Simulation summary

AgGa5Se8 in No. 81 by DD-r²SCANH with spin-orbit coupling -> computed electronic band gap 1.61 eV
Li2ZnSiTe4 in I-4 by HSE06 hybrid DFT -> computed electronic band gap 2.46 eV
tetradymite-type Sb2Te2Se by HSE06 hybrid DFT -> computed electronic band gap 0.21 eV; vs experiment: band gap 0.34 eV (296 K, optical transmission)
Zr3Cu4Sn4 in No. 121 by HSE06 hybrid DFT -> computed electronic band gap 0.00 eV
Ba7AgCu8Si16O48 in P1 by HSE06 hybrid DFT -> computed electronic band gap 1.65 eV
LiZr3NiPt2AlSn2 in Imm2 by DFT (PBEsol) -> computed electronic band gap 0.74 eV
Hf2(O2)(PO4)2 in No. 64 by HSE06 hybrid DFT -> computed electronic band gap 5.91 eV
Li2Cu2Mg2PH4Br9 in No. 1 by HSE06 hybrid DFT -> computed electronic band gap 3.61 eV
Y2PtGeH in No. 38 by r2SCAN meta-GGA -> computed electronic band gap 0.00 eV
Ca2SiSe4 in Pnma by HSEsol -> computed electronic band gap 3.41 eV
silver chloride (AgCl) in No. 216 by HSE06 hybrid DFT -> computed electronic band gap 2.68 eV; vs experiment: AgCl (Fm-3m): band gap 3.2 eV (298 K)
Ti6PoS14 in No. 148 by HSE06+D3 -> computed electronic band gap 1.22 eV
Zn2Au3TaO6 in No. 12 by HSE06 hybrid DFT -> computed electronic band gap 1.85 eV
GdBi11Ge12Te36 in C2 by r²SCAN+rVV10 -> computed electronic band gap 0.42 eV
Cu3Nb7O19 in No. 176 by r²SCAN+U -> computed electronic band gap 1.28 eV
ThTaN3 in Pm-3m by TASK -> computed electronic band gap 0.69 eV
Ca4MgTe2Se3 in No. 44 by G0W0 with spin-orbit coupling -> computed electronic band gap 3.06 eV
Ca3SiO5 in P4/ncc by HSE06 hybrid DFT -> computed electronic band gap 5.71 eV
CdSiN2 in No. 122 by r2SCAN meta-GGA -> computed electronic band gap 2.19 eV
Cu5AuGe5BO18 in No. 1 by r²SCANh -> computed electronic band gap 2.65 eV
Mg16Cd7Sb2Te23 in No. 1 by HSEsol -> computed electronic band gap 1.74 eV
Cu3Ta7O19 in No. 176 by HSE06 hybrid DFT -> computed electronic band gap 2.51 eV
SmTiO2N in Pc by HSE06 hybrid DFT (remark: 4f levels left out) -> computed electronic band gap 3.02 eV
Sr2AgTcO6 in No. 14 by HSE06 hybrid DFT -> computed electronic band gap 1.36 eV
SnGe2Se6 in No. 122 by HSE06 hybrid DFT -> computed electronic band gap 2.53 eV
PbTcO3 in No. 159 by HSE06 hybrid DFT -> computed electronic band gap 2.53 eV
β-tin tungstate, start: r²SCAN by GW (G0W0 from r²SCAN) -> computed electronic band gap 5.76 eV; vs experiment: band gap 2.7 eV (β, approximate)
Ag2HgSnS4 in Pmn21 by r²SCAN+rVV10 -> computed electronic band gap 0.35 eV; vs experiment: band gap 1.32 eV (wurtzite-stannite)
GeVO4 in No. 109 by r²SCAN+U -> computed electronic band gap 1.50 eV
LiSnP in No. 186 by HSE06 hybrid DFT -> computed electronic band gap 0.53 eV
Zr36WAl17C18 in No. 187 by r2SCAN meta-GGA -> computed electronic band gap 0.00 eV
TaNF2 in P-6m2 by HSE06 hybrid DFT -> computed electronic band gap 3.11 eV